Simulation summary

Calculations on AuCu3-type ScIn3 with MACE-MPA-0 (machine-learned potential) yield a V/N of 23.3 A^3/atom. As measured, it has a volume of 22.18 Å³/atom (diffraction).
Calculations on In2SeS (space group Pmn21) with GGA-PBEsol yield a V/N of 24.4 A^3/atom.
Calculations on In2Ga2P2SbAs (space group Pm) with LDA yield a V/N of 24.9 A^3/atom.
Calculations on GeCSi4 (space group P-1) with GGA-PBEsol yield a V/N of 16.7 A^3/atom.
With MACE-MPA-0 (machine-learned potential), we obtain for zinc-blende cadmium selenide (space group F-43m, cubic) a V/N of 30.3 A^3/atom. Measurements on CdSe (P63mc) find a volume of 28.05 Å³/atom (diffraction).
Calculations on MnFeSe2 (space group P-4m2, tetragonal) with rev-vdW-DF2 yield a V/N of 18.1 A^3/atom.
With rev-vdW-DF2, we obtain for CoBr3 (cobalt(III) bromide) (space group P63/mcm, hexagonal) a V/N of 25.2 A^3/atom.
With PET-MAD-S 1.6 (machine-learned potential), we obtain for L10 PdAu (space group P4/mmm, tetragonal) a V/N of 16.3 A^3/atom.
Calculations on Ge2Si (space group C2/c, monoclinic) with r²SCAN yield a V/N of 21.8 A^3/atom.
Calculations on In2GaPAs2 (space group P3m1, trigonal) with SevenNet-0 (machine-learned potential) yield a V/N of 26.6 A^3/atom.
With r²SCAN, we obtain for Sn2GeTe3 (space group C2/m, monoclinic) a V/N of 30.3 A^3/atom.
Calculations on pyrite palladium diselenide with GGA-PBEsol yield a V/N of 19.4 A^3/atom. Experimentally, PdSe2 (Pbca) has a volume of 21.20 Å³/atom (diffraction).
Calculations on rock-salt zirconium mononitride (space group Fm-3m, cubic) with GGA-PBEsol yield a V/N of 11.8 A^3/atom. Experimentally, it has a volume of 11.99 Å³/atom (diffraction).
Calculations on CsNa3 (space group P4/mmm) with GGA-PBEsol yield a V/N of 50.8 A^3/atom.
Calculations on 2H-WSSe with MACE-MPA-0+D3(BJ) (machine-learned potential) yield a V/N of 19.5 A^3/atom.
Calculations on hexagonal close-packed zinc with PET-OMat-S (machine-learned potential) yield a V/N of 15.1 A^3/atom. Measurements on it find a volume of 15.21 Å³/atom (diffraction).